1. Ga5InN6 [R3]: r2SCAN average electron effective mass 0.15 m_0
2. HfSn₃O₈ [Pmmm], (010) in-plane biaxial strain of +4.5%: PBEsol (remark: doubtful) static εr 21.8
3. Ge₄SSe₃ [Pm], +1.2% [100] uniaxial strain: LDA E(ε) − E(0) 0.181 meV atom⁻¹, uniaxial stress σ (positive in tension) 0.348 GPa
4. Ge2Si [I-4m2], +1% biaxial strain in the (001) plane: Tersoff (force field) (remark: without LO-TO splitting) ω_max(Γ) 438 cm^-1
5. VRuSi [P6̄2m], same cell size and shape as MoRuSi: PBE mean nearest-neighbor separation 2.471 Å, average distance from the V site to its 15 nearest neighbors 2.907 Å
6. carbon, nanosheet, uniaxial strain of +1% in the sheet plane, transverse to the shortest primitive vector: CHGNet 0.3.0 (machine-learned potential) E(ε) − E(0) 1.489 meV atom⁻¹, uniaxial stress as force per unit width (positive for tension) 2.076 N/m
7. ScIn2AlO6 [Cm], +1% uniaxial strain along [100]: PBE average electron effective mass 0.31 m_0
8. HgAg₃ [Pm3̄m]: LDA (remark: without LO-TO splitting) ω_max(Γ) 161 cm^-1
9. bcc potassium metal: PBE elastic constant C44 2.69 GPa, Hill-averaged Poisson ratio 0.347, aggregate compressional wave velocity VP 2.446 km/s, polycrystalline shear wave velocity 1.183 km/s, Debye temperature from elastic wave velocities 94.47 K; vs expt.: C44 = 1.9 GPa, Poisson's ratio = 0.35 (bcc, polycrystal, derived from measured elastic moduli), longitudinal speed of sound = 2600 m/s (bcc, 293 K), transverse speed of sound = 1230 m/s (bcc), Debye temperature = 100 K
10. tetragonal silicon(IV) sulfide: LDA computed smallest direct gap 3.130 eV
11. yavapaiite-type BaGeP₂O₈, -3% [100] uniaxial strain: PBE computed smallest direct gap 4.489 eV
12. Ni₂AgCuPd₂ [Amm2]: PBEsol computed VBM–CBM gap 0.00 eV
13. Rh₂Co₄CuAl₇ [Amm2]: PBEsol atomic volume 12.1 A^3/atom
14. Hf₂ZrTi₂O₁₀ [R3m]: PBEsol atomic volume 10.0 A^3/atom
15. Zr₃Co₃Ge₂Si [P6̄]: SevenNet-0 (machine-learned potential) wavenumber of the lowest-lying optical phonon at the Brillouin zone centre (negative if imaginary) 85.97 cm^-1
16. Hf₃ZrN₂ [Amm2], -2.4% [001] uniaxial strain: PBEsol lattice parameter a 3.253 Å, unit-cell edge length b 7.513 Å, c 7.363 Å, mass per unit volume 12.08 g/cc, mean nearest-neighbor separation 2.190 Å, minimum first-shell distance around Hf 2.163 Å